{"compound": "NaLi2Au3C6", "space_group": "#155", "method": "r2SCAN", "density [g/cm³]": 5.487, "mean distance to the nearest neighbour [Å]": 1.710, "lattice constant a [Å]": 6.872, "lattice constant c [Å]": 15.54, "mean distance from Li to its 6 nearest neighbours [Å]": 2.282, "mean distance from Na to its 6 nearest neighbours [Å]": 2.587}
{"compound": "Hf2TiRu3Fe3Pb3", "space_group": "#44", "method": "PBEsol", "density of states within about 0.4 eV of the Fermi level [states/eV per atom]": 0.469, "shear modulus (Hill average) [GPa]": 89.39, "Young's modulus (Hill average) [GPa]": 232.6, "Poisson's ratio (Hill average)": 0.301, "longitudinal speed of sound in a polycrystal [km/s]": 4.865, "transverse speed of sound in a polycrystal [km/s]": 2.597}
{"compound": "Bi2InTe3SeCl", "space_group": "#8", "method": "rev-vdW-DF2", "remark": "doubtful: it includes the strain energy of another functional's geometry", "formation energy [eV per atom]": -0.39}
{"compound": "SnSb2Te4", "space_group": "R-3m", "system": "-1.2% biaxial strain in the (0001) plane", "method": "rVV10", "energy relative to the unstrained cell [meV/atom]": 1.976, "mean in-plane stress, positive in tension [GPa]": -0.784}
{"compound": "SrRhFeB2", "space_group": "#119", "method": "PBEsol+DMFT", "calculated band gap [eV]": 0.00}
{"compound": "Sn2Se3S", "space_group": "#5", "method": "r2SCAN", "static dielectric constant": 9.6}
{"compound": "ZrTa3C4", "space_group": "#139", "method": "r2SCAN", "density of states within about 0.2 eV of the Fermi level [states/eV per atom]": 0.282}
{"compound": "GaAl4As3Bi2", "space_group": "R3m", "method": "r2SCAN", "formation energy [eV per atom]": -0.30}
{"compound": "MgScYAl", "space_group": "#216", "method": "PBEsol", "bulk modulus [GPa]": 62}
{"compound": "CsNaAu2F8", "space_group": "#44", "method": "r2SCAN", "remark": "doubtful: it relaxed to a cell whose proportions differ from the given one's by over 8%", "volume [Å³ per atom]": 17.3}
{"compound": "CuZnBi", "space_group": "#216", "method": "PET-OMat-S (machine-learned potential)", "lowest optical phonon at the zone centre (negative if imaginary) [cm⁻¹]": 86.71}
{"compound": "Hf3Sn", "space_group": "#221", "method": "r2SCAN", "density [g/cm³]": 12.62, "mean distance to the nearest neighbour [Å]": 3.122, "lattice constant a [Å]": 4.416, "mean distance from the Hf site to its 12 nearest neighbours [Å]": 3.122}
{"compound": "AgTl4AlSe8", "space_group": "#111", "method": "SevenNet-l3i5 (machine-learned potential)", "remark": "without LO-TO splitting", "highest zone-center phonon frequency [cm⁻¹]": 328}
{"compound": "MnAu2Ga", "space_group": "#225", "system": "+2.4% uniaxial strain along [110]", "method": "PBEsol", "volume [Å³ per atom]": 15.8}
{"compound": "Be2Si2P3Sb", "space_group": "#5", "method": "SCAN+rVV10", "formation energy [eV per atom]": -0.28}
{"compound": "Y2ZnIn", "space_group": "#225", "system": "+1.5% biaxial strain in the (110) plane", "method": "CHGNet 0.3.0 (machine-learned potential)", "volume [Å³ per atom]": 25.3}
{"compound": "CaCoAuGe2", "space_group": "F222", "method": "HSE12s", "remark": "doubtful", "volume [Å³ per atom]": 19.2}
{"compound": "Na2Mg2SbBi", "space_group": "#99", "method": "PBEsol", "mean electron effective mass [electron masses]": 0.07}
{"compound": "NiPt3Co4", "space_group": "#21", "method": "PET-OMat-S (machine-learned potential)", "volume [Å³ per atom]": 12.8}
{"compound": "WAg2", "space_group": "#71", "method": "PET-OMat-S (machine-learned potential)", "shear modulus (Hill average) [GPa]": 36.27, "Young's modulus (Hill average) [GPa]": 100.5, "Poisson's ratio (Hill average)": 0.386, "longitudinal speed of sound in a polycrystal [km/s]": 3.858, "transverse speed of sound in a polycrystal [km/s]": 1.662, "elastic Debye temperature [K]": 218.1}
{"compound": "SrScAgS3", "space_group": "#63", "method": "GW (G0W0 from HSE06)", "calculated band gap [eV]": 2.85}
{"compound": "Hf4AsC2S", "space_group": "#187", "method": "r2SCAN", "density of states within about 0.2 eV of the Fermi level [states/eV per atom]": 0.330}
{"compound": "zircon-type ScVO4", "space_group": "I41/amd", "method": "r2SCAN", "density [g/cm³]": 3.748, "mean distance to the nearest neighbour [Å]": 1.778, "lattice constant a [Å]": 6.798, "lattice constant c [Å]": 6.132, "shortest distance from V to another atom [Å]": 1.707, "lab value": "density = 3600 kg/m³, a = 6.78, c = 6.12 Å (diffraction)"}
{"compound": "SrAu2Ga", "space_group": "#12", "system": "on the lattice of SrCu2Ga", "method": "WC", "density of states within about 0.2 eV of the Fermi level [states/eV per atom]": 0.498, "mean Fermi velocity [10⁵ m/s]": 7.136}